According to r²SCAN, cubic Ca$_{6}$HfO$_{8}$ (#225) has a shear elastic modulus of 74 GPa and an E-modulus of 181 GPa.
At the r²SCAN+D4 level, tetragonal HfNbBi$_{2}$ (#99) shows a shear elastic modulus of 21 GPa and an E-modulus of 54 GPa.
At the r²SCAN level, orthorhombic MgSnAsP (#33) shows a shear elastic modulus of 27 GPa and an E-modulus of 69 GPa.
According to r²SCAN, orthorhombic Mn$_{2}$PdAl$_{2}$B$_{2}$ (#65) has a shear elastic modulus of 102 GPa and an E-modulus of 247 GPa.
At the r²SCAN level, monoclinic CsHgGaSe$_{3}$ (#15) shows a shear elastic modulus of 12 GPa and an E-modulus of 32 GPa.
According to r²SCAN, orthorhombic ZnGa$_{2}$GeN$_{4}$ (#31) has a shear elastic modulus of 109 GPa and an E-modulus of 275 GPa.
As measured, LiCoO2 (R-3m) has a shear modulus of 80 GPa (pulse-echo ultrasound) and a Young's modulus of 198 GPa (pulse-echo ultrasound). According to r²SCAN, LT-LiCoO2 has a shear elastic modulus of 110 GPa and an E-modulus of 273 GPa.
At the r²SCAN level, monoclinic BeB$_{2}$S$_{4}$ (#7) shows a shear elastic modulus of 74 GPa and an E-modulus of 174 GPa.
At the r²SCAN+rVV10 level, monoclinic Sb$_{2}$SiO$_{5}$ (#15) shows a shear elastic modulus of 43 GPa and an E-modulus of 107 GPa.
According to r²SCAN, rhombohedral CuSc$_{2}$PS$_{2}$ (#160) has a shear elastic modulus of 48 GPa and an E-modulus of 123 GPa.
At the r²SCAN+rVV10 level, TlNbSe3 (Cmc21) shows a shear elastic modulus of 17 GPa and an E-modulus of 44 GPa.
At the r²SCAN level, hexagonal Y$_{2}$Tc$_{3}$Ru (#194) shows a shear elastic modulus of 36.1 GPa and an E-modulus of 101 GPa.
At the r²SCAN+rVV10 level, alpha-GeSe (#62) shows a shear elastic modulus of 20 GPa and an E-modulus of 49 GPa.
At the r²SCAN level, Ca2PtO4 (Pbca) shows a shear elastic modulus of 54 GPa and an E-modulus of 144 GPa.
At the GGA-PBEsol level, trigonal Be$_{3}$AlTi$_{4}$N$_{7}$ (#156) shows a shear elastic modulus of 171 GPa and an E-modulus of 418 GPa.
At the r²SCAN level, Heusler Ru2TaGa (Fm-3m) shows a shear elastic modulus of 137 GPa and an E-modulus of 350 GPa.
At the r²SCAN+rVV10 level, Mg3GeTe (R3m) shows a shear elastic modulus of 20 GPa and an E-modulus of 52 GPa.
According to r²SCAN, ThOs4Sb12 (Im-3) has a shear elastic modulus of 72 GPa and an E-modulus of 179 GPa.
At the r²SCAN+U level, orthorhombic BaCuO$_{2}$ (#63) shows a shear elastic modulus of 36 GPa and an E-modulus of 95 GPa.
According to r²SCAN, monoclinic GeSi$_{8}$As$_{7}$ (#10) has a shear elastic modulus of 14 GPa and an E-modulus of 34 GPa.
At the r²SCAN level, CrSi12As6 (R-3) shows a shear elastic modulus of 25 GPa and an E-modulus of 65 GPa.
According to r²SCAN+rVV10, tetragonal MgIn$_{2}$SiP$_{4}$ (#121) has a shear elastic modulus of 36 GPa and an E-modulus of 93 GPa.
At the r²SCAN level, rhombohedral LiSc$_{2}$InS$_{4}$ (#166) shows a shear elastic modulus of 34 GPa and an E-modulus of 85 GPa.
In the lab, MgSiN2 (Pna21) shows a shear modulus of 113 GPa (powder) and a Young's modulus of 281 GPa (ceramic). According to r²SCAN+rVV10, MgSiN2 (P41212) has a shear elastic modulus of 94 GPa and an E-modulus of 240 GPa.
At the r²SCAN+rVV10 level, orthorhombic Zn$_{2}$SnSeSCl$_{4}$ (#25) shows a shear elastic modulus of 12 GPa and an E-modulus of 30 GPa.
At the r²SCAN level, cubic MgAl$_{4}$S$_{7}$ (#216) shows a shear elastic modulus of 27 GPa and an E-modulus of 70 GPa.
At the r²SCAN+rVV10 level, BAsSe3 (C2/m) shows a shear elastic modulus of 18 GPa and an E-modulus of 44 GPa.
According to GGA-PBEsol, hexagonal Ti$_{2}$GaB (#194) has a shear elastic modulus of 74 GPa and an E-modulus of 185 GPa.
According to r²SCAN, GdMgRuB6 (P2/m) has a shear elastic modulus of 160 GPa and an E-modulus of 377 GPa.
According to r²SCAN, orthorhombic MgCo$_{2}$O$_{4}$ (#62) has a shear elastic modulus of 122 GPa and an E-modulus of 312 GPa.
According to r²SCAN, triclinic La$_{2}$Be$_{3}$SiB$_{4}$O$_{14}$ (#1) has a shear elastic modulus of 102 GPa and an E-modulus of 250 GPa.
According to r²SCAN, Zr3GeC (Cmcm) has a shear elastic modulus of 96 GPa and an E-modulus of 237 GPa.